Calculated properties

Calculations on stannite Ag2ZnSnS4 (anion: S) with DFT-HSE06 yield an energy of hydrolysis to H2S of 0.46 eV per H₂O.
Calculations on Sr24Hf5WO36(0 1 0) (space group #147) with DFT-r2SCAN yield a surface energy of 0.98 J/m2.
With DFT-r2SCAN, we obtain for Y3Ni2Ge3 (space group #63) a density of 6.59 g/cm³, an energy above competing phases of -8 meV/atom, a cohesive energy of 5.04 eV/atom and a states at Fermi level of 0.30 per eV per atom.
Calculations on Tc2Fe7 (space group #164) with DFT-r2SCAN yield an energy of formation of 0.09 eV/atom.
With r²SCAN+rVV10, we obtain for the (10-14) surface of Sc2PTe (space group R-3m) a work function of 3.58 eV.
Calculations on protoenstatite (MgSiO3) with an optimally tuned hybrid yield a calculated band gap of 8.67 eV. In experiments on MgSiO3 (enstatite, Pbca), the band gap is 8.8 eV (300 K, normal-incidence specular reflectance).
Calculations on ScTe4 (space group #124) with r²SCAN+rVV10 (remark: with most of the surface rearranged) yield an elongation of the equilibrium shape of 1.36, a flatness of the equilibrium shape of 1, a mean surface energy of the equilibrium shape of 0.34 J/m², a formation energy of a 5 nm particle of -0.568 eV per atom and a sphericity of the equilibrium shape of 0.93.
Calculations on LaN2(1 1 1) (space group #15) with DFT-r2SCAN yield a surface energy of 0.80 J/m2.
With G0W0 with spin-orbit coupling, we obtain for NaBa3TaO6 (space group #167) a calculated band gap of 5.41 eV.
With DFT-HSE06, we obtain for RbInMo2O8 (space group #164) a volume of 19.3 Å³/atom. As measured, it has a volume of 18.62 Å³/atom (diffraction).
Calculations on Mo2O4(P2O7) (space group #62) with DFT-r2SCAN yield a density of 3.36 g/cm³, an energy above competing phases of 17 meV/atom and a cohesive energy of 5.46 eV/atom.
With DFT-r2SCAN, we obtain for LaRu3B2(10-10) (space group #191) (remark: on (10−10), next to La and Ru) an energy of H2O's fragments side by side in r2SCAN of -2.35 eV.
Calculations on pyrophanite (MnTiO3) (space group #148) with r²SCAN+U yield a density of 4.59 g/cm³ and an energy above competing phases of -32 meV/atom. In the lab, it shows a density of 4.54 g/cm³ (298 K).
Calculations on a neutral Zn vacancy in CsZnP (space group P63/mmc) with DFT-r2SCAN yield a change of the net moment by a vacancy of 1.29 μB.
With DFT-r2SCAN, we obtain for TiNb2Mo (space group #71) a volume of 17.1 Å³/atom.
Calculations on the (11-22) surface of WC-type VN (space group P-6m2) with DFT-r2SCAN yield a surface energy of 3.35 J/m2.
With DFT-r2SCAN, we obtain for Tb2C2Te (space group #15) a volume of 20.3 Å³/atom.
With r²SCAN+rVV10, we obtain for ScTiNi2Sn2 (space group #160) a density of 6.89 g/cm³, an energy above competing phases of 12 meV/atom, a cohesive energy of 4.94 eV/atom and a states at Fermi level of 0.55 per eV per atom.
With DFT-r2SCAN, we obtain for Ti5Te8 (space group C2/m) an elongation of the equilibrium shape of 1.51, a flatness of the equilibrium shape of 1.09, a share of the equilibrium shape on its main form of face of 72 %, a mean surface energy of the equilibrium shape of 0.311 J/m² and a formation energy of a 5 nm particle of -0.780 eV per atom.
With rev-vdW-DF2, we obtain for SbTe (space group #164) an energy of formation of -0.10 eV/atom.
Calculations on Pb2Pa2O7 (space group #65) with an optimally tuned hybrid with spin-orbit coupling yield a calculated band gap of 3.37 eV.
With DFT-HSE06, we obtain for LuBi7V24O72 (space group #5) a calculated band gap with spin-orbit coupling of 3.72 eV.
With r²SCAN, against HSE06's band edges, we obtain for interstitial Ni in B4C (space group #8) a defect's donor level, below the conduction-band bottom of 2.70 eV, a defect's acceptor level, above the valence-band top of 3.75 eV and a defect's deepest level, from the nearer band edge of 1.10 eV.
With DFT-r2SCAN, we obtain for Y2B4C (space group #55) an energy of formation of -0.56 eV/atom.